{"formula": "LiCa2PSe", "sg": "No. 123", "case": "-1.5% (001) biaxial strain", "xc": "DFT-PBEsol", "volume [Å³/atom]": 25}
{"formula": "CsRb5OTe2", "sg": "No. 8", "xc": "DFT-PBEsol", "volume [Å³/atom]": 37}
{"formula": "Cs2NaAsBr2Cl4", "sg": "No. 139", "xc": "DFT-PBEsol", "volume [Å³/atom]": 30}
{"formula": "Ta2GeC", "sg": "P63/mmc", "xc": "DFT-HSE06", "volume [Å³/atom]": 14}
{"formula": "Ca2Y2AgAuTe6", "sg": "No. 38", "case": "-1% (001) biaxial strain", "xc": "DFT-r2SCAN", "volume [Å³/atom]": 29}
{"formula": "Fr2AsCl5", "sg": "No. 107", "xc": "TPSS", "volume [Å³/atom]": 40}
{"formula": "YSc2InN4", "sg": "No. 123", "xc": "DFT-r2SCAN", "volume [Å³/atom]": 13}
{"formula": "NbPtAl2", "sg": "No. 123", "case": "+0.75% axial strain in the [001] direction", "xc": "SCAN", "remark": "doubtful: it relaxed to a cell whose proportions differ from the given one's by over 8%", "volume [Å³/atom]": 15}
{"formula": "Au3AsSe4", "sg": "No. 121", "xc": "DFT (LDA)", "volume [Å³/atom]": 25}
{"formula": "ZnO", "case": "-1% axial strain in the [11-20] direction", "xc": "DFT-r2SCAN", "volume [Å³/atom]": 12, "measured": "unstrained ZnO (P63mc): volume 11.90 Å³/atom (293 K, diffraction)"}
{"formula": "Pb3STe2", "sg": "No. 164", "xc": "WC", "volume [Å³/atom]": 31}
{"formula": "B2PAs", "sg": "No. 115", "case": "external pressure of 8 GPa", "xc": "DFT-PBEsol", "volume [Å³/atom]": 12}
{"formula": "CuAlSn2O6", "sg": "R3", "xc": "HSEsol", "volume [Å³/atom]": 11}
{"formula": "ScGa2Al3", "sg": "No. 115", "xc": "TM", "volume [Å³/atom]": 17}
{"formula": "Ga3AlPAs3", "sg": "Pmm2", "xc": "DFT-PBEsol", "volume [Å³/atom]": 22}
{"formula": "BaMgAu2Zn2", "sg": "No. 12", "xc": "DFT-PBEsol", "volume [Å³/atom]": 22}
{"formula": "Cu2Ga2STe3", "sg": "C2", "case": "+2% biaxial strain in the (001) plane", "xc": "DFT-HSE06", "volume [Å³/atom]": 26}
{"formula": "Ca3PI3", "sg": "No. 25", "xc": "DFT-PBEsol", "volume [Å³/atom]": 39, "measured": "Ca3PI3 (I4132): volume 33.35 Å³/atom (diffraction)"}
{"formula": "geikielite (MgTiO3)", "xc": "AM05", "volume [Å³/atom]": 10, "measured": "volume 10.25 Å³/atom (diffraction)"}
{"formula": "LaRhGe3", "sg": "No. 107", "xc": "mBEEF", "volume [Å³/atom]": 19}
{"formula": "BaSrCa2I8", "sg": "No. 71", "xc": "DFT-PBEsol", "volume [Å³/atom]": 46}
{"formula": "FrYSe2", "sg": "No. 166", "xc": "DFT-r2SCAN", "volume [Å³/atom]": 33}
{"formula": "RbLiZnF6", "sg": "No. 149", "case": "+1.5% axial strain in the [0001] direction", "xc": "PET-OMAD-S (machine-learned potential)", "volume [Å³/atom]": 16}
{"formula": "Ge5Si2C", "sg": "No. 156", "case": "-0.75% axial strain in the [11-20] direction", "xc": "HISS", "volume [Å³/atom]": 19}
{"formula": "TiAs", "sg": "No. 194", "case": "+4.5% axial strain in the [11-20] direction", "xc": "SevenNet-l3i5 (machine-learned potential)", "volume [Å³/atom]": 18}
{"formula": "cubic Cu3N", "case": "+0.8% (110) biaxial strain", "xc": "HISS", "volume [Å³/atom]": 14, "measured": "unstrained Cu3N (Pm-3m): volume 13.87 Å³/atom (diffraction)"}
{"formula": "Ba2RuInO6", "sg": "Fm-3m", "case": "+1% biaxial strain in the (111) plane", "xc": "DFT-HSE06", "remark": "not the ground state", "volume [Å³/atom]": 14, "measured": "unstrained Ba2RuInO6 (P-3m1): volume 14.34 Å³/atom (diffraction)"}
{"formula": "Sr3STe2", "sg": "No. 139", "xc": "rev-vdW-DF2", "volume [Å³/atom]": 34}
{"formula": "MgCd2O3", "sg": "Cc", "xc": "DFT-r2SCAN", "volume [Å³/atom]": 15}
{"formula": "Pb5SSe4", "sg": "No. 12", "xc": "PET-MAD-S 1.6 (machine-learned potential)", "volume [Å³/atom]": 29}
{"formula": "Li3BN2", "sg": "P42/mnm", "case": "at 15 GPa", "xc": "SOGGA", "volume [Å³/atom]": 8, "measured": "Li3BN2 (P42/mnm) at ambient pressure: volume 9.45 Å³/atom (diffraction)"}
{"formula": "vacancy-ordered double perovskite Rb2SnCl6", "xc": "r²SCAN+SOC", "volume [Å³/atom]": 29, "measured": "volume 28.94 Å³/atom (diffraction)"}